Simulation summary

GGA-PBEsol gives Mo4InSe8 [F-43m] (-1.5% uniaxial strain along [110]) a volume of 20.7 Å³/atom.
GFN1-xTB (tight binding) predicts that SiC [P63/mmc] has a volume of 11.7 Å³/atom. Experimentally, SiC (51-layer polytype, R3m) has a volume of 10.34 Å³/atom (diffraction).
DFT-LDA predicts that BaSrSnTiO6 [Pmm2] has a volume of 12.7 Å³/atom.
PET-OMAD-S (machine-learned potential) gives AlGaAs2 (aluminum gallium arsenide) [Pm] a volume of 22.8 Å³/atom.
GGA-PBE gives Ti3Co2Ni2Si5 (titanium cobalt nickel silicide) [Pmm2] ((001) in-plane biaxial strain of +3%) a volume of 14.6 Å³/atom.
PBE+D3(BJ) gives Bi5AsSe4Te5 [P3m1] a volume of 29.9 Å³/atom.
GGA-PBEsol gives TaVZr2Si4 [Pmmm] (at 2.5 GPa) a volume of 15.4 Å³/atom.
MACE-MPA-0 (machine-learned potential) gives Na2GeSnO4 [P-6m2] a volume of 14.7 Å³/atom.